Crystal & Symmetry & Method & Calculated band gap [eV] & lab value \\
\hline
IrAsS3 & Pnma & HSE06+D3 & 1.3 & - \\
Ta3CuAl2C & Fd-3m, No. 227 & DFT (r2SCAN) & 0.0 & - \\
Be2SiC2 & Ibca, No. 73 & r2SCAN+rVV10 & 1.2 & - \\
Zr2Ni2InBi & I-42d, No. 122 & hybrid DFT (HSE06) & 0.5 & - \\
TaNbC & P3m1, No. 156 & DFT (r2SCAN) & 0.0 & - \\
BaMg2Bi2 & Pnma, No. 62 & HSE06+D3 & 1.0 & - \\
Cu2CdSiSe2S2 & C2 & DD-RSH-CAM with spin-orbit coupling & 2.4 & - \\
KV4O10F & Cmc21, No. 36 & hybrid DFT (HSE06) & 3.0 & - \\
ZnBeTe2 & R3m & hybrid DFT (HSE06) & 2.6 & - \\
HgPt2Se3 & P-3m1 & r2SCAN+rVV10 & 0.0 & - \\
lutetium oxide bromide (LuOBr) & P4/nmm, No. 129 & r2SCAN+rVV10 & 4.7 & - \\
Ba5Ti2N6 & P-1 & hybrid DFT (HSE06) & 2.4 & - \\
Ti4Nb3Al & Im-3m, No. 229 & DFT (r2SCAN) & 0.0 & - \\
LiSr2Ge6 & Amm2 & DFT (r2SCAN) & 0.0 & - \\
beta-GaS & P63/mmc & DD-RSH-CAM with spin-orbit coupling & 2.5 & band gap 2.58 eV (2H beta layered hexagonal, 300 K, optical absorption) \\
sulvanite-type copper tantalum selenide & - & hybrid DFT (HSE06) & 2.5 & band gap 2.43 eV (powder, optical absorption) \\